formula; symmetry; system; functional; remark; result; observed
C18H22Al2O4Se2; P-1; at 4 GPa; HSE06+D3; -; "lattice constant a 6.914 Å; b lattice parameter 7.449 Å; c 9.060 Å; crystal density 1.986 g/cm³; average nearest-neighbor distance ⟨dNN⟩ 1.181 Å; shortest Se–neighbor distance in the first coordination shell 1.876 Å"; C18H22Al2O4Se2 (P-1): a = 7.582, b = 7.859, c = 9.786 Å (single crystal, 163 K, single-crystal X-ray diffraction, on the paper's own axes)
L12 Al₃Ti; Pm-3m; -; DFT-r2SCAN; without LO-TO splitting; maximum zone-center phonon frequency (no LO-TO splitting) 362 cm^-1; -
In₃Te₄; R-3m; -1.5% uniaxial strain parallel to [0001]; rVV10; -; V/N 32.2 Å³ per atom; -
BaO₇Sn₂Zr; C2; -; DFT-HSE06; -; theoretical energy gap 4.15 eV; -
C₁₀H₁₀I₂CdN₆O₂; P-1; -; rVV10; without LO-TO splitting; maximum zone-center phonon frequency (no LO-TO splitting) 3426 cm^-1; -
CoGaNi₂; P4/mmm; under biaxial strain of -3% in the (001) plane; DFT-PBEsol; -; V/N 10.7 Å³ per atom; -
Pd₁₂W; Im-3; -; DFT-HSE06; -; formation enthalpy -0.07 eV/atom; -
GaPPd₅; P4/mmm; -; DFT-PBEsol; -; V/N 14.5 Å³ per atom; -
AgAlMg₂Te₄; I-42m; (100) plane strained biaxially by -1.5%, remaining dimensions unchanged; DFT-r2SCAN; -; "harmonic average of the effective mass of holes over crystal directions 0.482 m_0; energy relative to the unstrained structure 4.221 meV/atom; direction-averaged in-plane stress σip (positive for tension) -1.437 GPa"; -
Co₂FePt; P4/mmm; -; DFT-r2SCAN; -; "near-Fermi-level density of states (DOS, window half-width ≈ 0.2 eV) 0.708 states/eV per atom; Fermi velocity averaged over the Fermi surface 4.321 10⁵ m/s; spin polarization near EF -63.26 %; largest single-site spin moment (m_max) 3.056 μ_B"; -
Ru2BC3; Fmm2; -; DFT (LDA); -; near-Fermi-level density of states (DOS, window half-width ≈ 0.4 eV) 0.559 states/eV per atom; -
Ag₄Ge₂HgTe₇; Cc; -; B1WC; -; theoretical minimum vertical band gap 0.626 eV; -
Lu3InO6; R-3; -; DFT-r2SCAN; -; formation enthalpy -3.37 eV/atom; -
CoNiPtRu₃; P4mm; -; SevenNet-l3i5 (machine-learned potential); -; V/N 13.4 Å³ per atom; -
Cu2ZnSiTe2Se2; Fmm2; at 8 GPa; DFT-HSE06; -; theoretical minimum vertical band gap 1.211 eV; -
CoMnSi₂Zr; I-4m2; -; DFT-PBEsol; -; incompressibility 186 GPa; -
GeO₈PbZn₄; C2/m; -; DFT-r2SCAN; -; V/N 11.4 Å³ per atom; -
AuGaS₂; I-42d; -; DFT-HSE06; -; "absorption edge at α = 10 μm⁻¹ 2.994 eV; reflectivity at 589 nm 22.19 %; 193 nm refractive index 2.411"; -
Cu3SbSe4; I-42m; +2% uniaxial strain along [001]; DFT-r2SCAN; -; ⟨ε⊥⟩ -0.764 %; -
CFe₂NiZn; P4/mmm; lattice fixed to that of Fe₂NiZnN; WC; -; "near-Fermi-level density of states (DOS, window half-width ≈ 0.2 eV) 0.790 states/eV per atom; spin polarization near EF -24.41 %; largest single-site spin moment (m_max) 1.538 μ_B"; -
NaO₅PSn; C2/c; -; SevenNet-0+D3(BJ) (machine-learned potential); -; "Voigt–Reuss–Hill shear modulus 39.90 GPa; E_VRH 103.7 GPa; VRH Poisson's ratio 0.299; polycrystalline longitudinal sound velocity 5.677 km s⁻¹; polycrystalline transverse sound velocity 3.042 km s⁻¹; θD from the mean sound velocity 439.8 K"; -
Al₂CoSr; P2₁/m; -; optB88-vdW; -; near-Fermi-level density of states (DOS, window half-width ≈ 0.4 eV) 0.728 states/eV per atom; -
In₄LiMgSr₆; C2/m; -; DFT-r2SCAN; -; near-Fermi-level density of states (DOS, window half-width ≈ 0.4 eV) 0.669 states/eV per atom; -
Bi₂Li₂Th; P-3m1; -; PET-OMat-S (machine-learned potential); -; "Voigt–Reuss–Hill shear modulus 22.66 GPa; E_VRH 55.83 GPa; elastic stiffness c11 76.70 GPa; elastic stiffness c12 13.28 GPa; elastic stiffness c13 20.47 GPa; elastic stiffness c33 53.10 GPa"; -